Calculations on Ga3AlAsSb3 (P3m1, #156) (-3% [11-20] uniaxial strain) with r2SCAN meta-GGA yield an electronic density of states near the Fermi level (within about 0.2 eV) of 0.020 states/eV per atom, an E_strain of 7.460 meV per atom and a tension-positive uniaxial stress of -2.979 GPa. Calculations on CdHg2ZnTe4 (Pm, #6) with DFT (PBEsol) yield a compression modulus of 43 GPa. Calculations on ZrFe4Au (F-43m, #216) with PBEsol+SOC yield an electronic density of states near the Fermi level (within about 0.2 eV) of 1.001 states/eV per atom, a max. atomic spin moment m_s of 2.154 μ_B and a largest single-atom μ_orb (magnitude) of 0.053 μ_B. Calculations on Rb2Li3I5 (C2/m, #12) with DFT (PBEsol) yield an average volume per atom of 35.1 Å³/atom. With HSE06 hybrid DFT, we obtain for Na2Zn2GeSn (P-6m2, #187) an elastic stiffness c44 of 19.18 GPa, a Poisson's ratio from the Hill-averaged bulk and shear moduli of 0.205, a v_L (polycrystal) of 3.941 km/s, an isotropic aggregate V_S of 2.402 km/s and a Θ_D (elastic) of 285.3 K. Calculations on HfTiSn2S4Se4 (P1, #1) with r²SCAN+D3(BJ) yield an electronic density of states near the Fermi level (within about 0.4 eV) of 0.185 states/eV per atom, a max. Γ phonon freq. (computed cell) of 328.0 cm⁻¹ and an excess enthalpy over a mechanical mixture of Cm TiSnS2Se2 and Cm HfSnS2Se2 of 2.700 meV per atom. Calculations on In2S3 (indium sulphide) (C2/m, #12) with r2SCAN meta-GGA yield a calculated density of 4.662 g/cm3, an average nearest-neighbor distance ⟨d_NN⟩ of 2.579 Å, a lattice parameter a of 6.571 Å, a lattice parameter b of 11.39 Å, a c lattice constant of 6.594 Å and a cell angle beta (conventional cell) of 109.8 deg. Measurements on In2S3 (β, I41/amd) find a density of 4.63 g/cm³ (300 K). Calculations on wolframite-type indium orthovanadate (P2/c, #13) (under biaxial strain of -3% in the (001) plane) with r²SCAN+rVV10 yield a calculated electronic band gap of 1.94 eV. Calculations on TlHSe (Pm, #6) (constrained to the CsHSe lattice) with rev-vdW-DF2 yield an average nearest-neighbor distance ⟨d_NN⟩ of 2.088 Å and an average nearest-neighbor distance at the 14-coordinate Tl site of 3.756 Å. With rev-vdW-DF2, we obtain for InAl5N4As2 (R3, #146) (remark: doubtful: it includes the strain energy of another functional's geometry) a formation energy per atom of -0.75 eV/atom. Calculations on SrHfO3 (Cmcm) (-1.5% biaxial strain in the (010) plane) with HSE06 hybrid DFT yield a calculated minimum direct band gap of 5.751 eV. Experimentally, SrHfO3 (Pnma) has a band gap of 6.1 eV (film, spectroscopic ellipsometry). With r2SCAN meta-GGA, we obtain for Mg4ZnS2SeTe2 (Cm, #8) a CBM effective mass of 0.24 m_e.